crystal  symmetry  case  method  remark  result  measured
Sc₂CaSnO₆  No. 146  -  MACE-MPA-0 (machine-learned potential)  -  elastic modulus C44 68.17 GPa; ν_H 0.296; polycrystalline longitudinal elastic wave velocity v_l 7.300 km s⁻¹; S-wave velocity of the polycrystalline material 3.930 km s⁻¹; elastic-constant Debye temperature T_D 557.5 K  -
Ti₂Ag  No. 139  [110] axis strained uniaxially by +3%  DFT (LDA)  -  V/N 16.1 Å³/atom  -
fcc Co  -  -  r2SCAN+rVV10  -  magnetic moment per atom 1.83 μB/atom  saturation moment per atom 1.75 μB (fcc)
Sc2BAl3N6  Cm  -  DFT-PBEsol  -  D_calc 3.272 g/cc; mean distance to the closest neighbouring atom 1.773 angstrom; lattice constant a 5.383 angstrom; cell length b 9.286 angstrom; length of lattice vector c 5.633 angstrom; lattice parameter β (conventional cell) 106.7 degrees  -
M'-YTaO4  P2/c  -1.2% biaxial strain in the (010) plane  DFT-PBEsol  -  V/N 12.0 Å³/atom  unstrained YTaO4 (P2/c): volume 12.22 Å³/atom (diffraction)
ordered Si₂.₅Ge₀.₅Sb₄  No. 6  -  DFT-PBEsol  -  V/N 31.5 Å³/atom  -
Mo3CrN4  P2/m  -  DFT-PBE  doubtful  V/N 9.6 Å³/atom  -
NaLaTa2O6  P4/mmm  +2% biaxial strain in the (110) plane  DFT-PBEsol  -  out-of-plane strain ε_⊥ for the (110) orientation -2.015 %  -
FeNbO3  Cmcm  -  PBE+U  -  lattice constant a 7.672 angstrom; cell length b 7.830 angstrom; length of lattice vector c 7.858 angstrom  -
InGa₅N₆  No. 8  (001) in-plane biaxial strain of -2%  DFT-PBE  -  CBM effective mass 0.13 m_e  -
Zn₂AsBr  No. 160  -  DFT (LDA)  -  bulk modulus K 42 GPa  -
WMoS2Se2  Pm  -1% biaxial strain in the (001) plane  rev-vdW-DF2  -  hole conductivity effective mass (directional harmonic mean) 0.841 m_e  -
ordered Ga₀.₆Al₀.₄As₀.₈P₀.₂  No. 160  -  DFT-PBE  doubtful  static dielectric constant 13.9  -
HfVAlC  No. 156  P3m1 ordered phase, 50% dissimilar pairs  DFT-PBE  -  computed band-gap energy 0.00 eV  -
TiTaCAl  R3m  +3% uniaxial strain along [11-20]  DFT-PBE  -  length of lattice vector c 20.95 angstrom; D_calc 7.645 g/cc; mean distance to the closest neighbouring atom 2.320 angstrom; minimum first-shell distance around C 2.101 angstrom; d_max from C to its first coordination shell 2.198 angstrom; mean transverse normal strain -0.718 %  -
SrTiO₃  No. 38  -  DFT-HSE06  -  computed lowest direct band-gap energy E_dir 3.702 eV  SrTiO3 (perovskite, Pm-3m): smallest direct gap 3.75 eV (ellipsometry)
ordered Ga₀.₄Al₀.₆P  No. 119  at a pressure of 6 GPa  DFT-PBE  doubtful  CBM effective mass 0.35 m_e  -
YbMn2Sb2  P-3m1  -2% biaxial strain in the (0001) plane  r2SCAN+rVV10  4f levels left out; 4f moments left out  highest spin magnetic moment among all atomic sites 4.168 μB; total energy per atom referenced to zero strain 6.590 meV atom⁻¹; average in-plane stress (tensile positive) -2.103 GPa  unstrained YbMn2Sb2 (P-3m1): ordered moment 3.6 μB (for Mn, give or take 0.1, by neutron diffraction)
ZnCd2Hg3S3Te3  Cm  -0.5% biaxial strain in the (001) plane  PET-OMat-S (machine-learned potential)  -  V/N 30.2 Å³/atom  -
Ag₂S  No. 224  -  WC  -  computed lowest direct band-gap energy E_dir 1.612 eV  Ag2S (monoclinic, P21/c): band gap 1.0 eV
ordered In₀.₂₅Ga₀.₇₅Se  No. 156  -1.5% biaxial (0001) strain at constant perpendicular cell length  HSE06@PBE  -  computed lowest direct band-gap energy E_dir 1.533 eV  -
BaHfFe2Si2  P4mm  -  DFT (LDA)  -  E_form -0.49 eV/atom  -
Sc₅In₂N₇  No. 12  (001) in-plane biaxial strain of -0.75%  DFT-PBEsol  -  CBM effective mass 0.37 m_e  -
IrCoNi₂Al₄  No. 47  -  PET-OMat-S (machine-learned potential)  -  VRH shear modulus G 75.70 GPa; isotropic Young's modulus in the Voigt–Reuss–Hill (VRH) scheme 198.4 GPa  -
Sc₂Fe₂N₃Cl₃  No. 187  -  DFT-r2SCAN  not the ground state  magnetic moment per atom 0.76 μB/atom  -
NaPdPSe₄  No. 140  -  PET-OMAD-S (machine-learned potential)  -  bulk modulus K 19 GPa  -
hexagonal LaPO₄  -  -  PET-OMat-S (machine-learned potential)  -  V/N 16.5 Å³/atom  LaPO4 (P21/c): volume 12.66 Å³/atom (diffraction)
W₂MoSi₆  No. 12  [001] axis strained uniaxially by +1.2%  DFT-PBE  -  lattice constant a 8.505 angstrom; cell length b 3.218 angstrom; length of lattice vector c 9.793 angstrom; D_calc 8.481 g/cc; mean distance to the closest neighbouring atom 2.604 angstrom; minimum first-shell distance around W 2.630 angstrom  -
LaLuAl₂O₆  No. 44  (100) in-plane biaxial strain of -0.5%  DFT-PBEsol  -  V/N 10.3 Å³/atom  -
ZnSiO3  Imm2  started as Imm2  r2SCAN+rVV10  doubtful: it includes the strain energy of another functional's geometry  E_form -2.39 eV/atom  ZnSiO3 (phase not stated): formation enthalpy -294.6 kcal/mol (298 K)
NaYbSe₂  No. 166  [11̄00] axis strained uniaxially by -1%  DFT-PBE  -  V/N 25.1 Å³/atom  unstrained NaYbSe2 (R-3m): volume 24.67 Å³/atom (298 K, diffraction)
MoCr₃O₈  No. 10  -  PET-OMat-S (machine-learned potential)  without LO-TO splitting  highest Γ-point phonon frequency 647 cm⁻¹  -